compound	symmetry	case	functional	remark	result	observed
AgMnO2	C2/m	-2% biaxial strain in the (100) plane	optB86b-vdW+SOC	not the ground state	calculated electronic band gap 0.00 eV	unstrained AgMnO2 (C2/m): band gap 1.43 eV (powder, indirect optical transition)
Sr2MgS3	P-3m1	-	PBEsol	-	wavenumber of the lowest-lying optical phonon at the Brillouin zone centre (negative if imaginary) 90.99 cm-1; one-third of the trace of the high-frequency dielectric tensor 5.235; mean phonon thermal conductivity κ_ph at a temperature of 300 K 3.328 W/(m·K); κ_L perpendicular to c at 300 K 3.205 W/(m·K); c-axis κ_lat at 300 K 3.574 W/(m·K); average lattice thermal conductivity of the isotopically pure crystal at 300 K 3.349 W/(m·K)	-
Sc4SbTe4	C2/m	-3% uniaxial strain along [001]	LDA	-	calculated electronic band gap 0.00 eV	-
ZnMg3Na2K2P4	Fmm2	-	PET-MAD-S 1.6 (machine-learned potential)	-	polycrystalline transverse sound velocity 2.842 km s⁻¹; Debye temperature Θ_D from the average sound velocity 332.2 K	-
YCuBC	P4/nmm	-	r2SCAN	-	enthalpy of formation -0.48 eV per atom	-
CaLa2Zn3	P4/mmm	-	BEEF-vdW	-	DOS near E_F (about ±0.2 eV) 0.846 states/eV per atom	-
Ni4TaHfSi4	Cmmm	at 20 GPa	r2SCAN	-	lattice parameter along the a axis 4.989 Å; lattice parameter b 9.606 Å; cell parameter along the c axis 4.985 Å; ρ 9.823 g/cm3; average distance from each atom to its closest neighbor 2.293 Å; minimum first-shell distance around Ta 2.730 Å	-
h-BN	P6_3/mmc	+1.2% shear strain between [11-20] and [0001]	QSGW	doubtful: the step to a band edge, which was taken from another method's bands, may not hold here	calculated electronic band gap 6.85 eV	unstrained BN (hexagonal, P63/mmc): band gap 6.4 eV (approximate)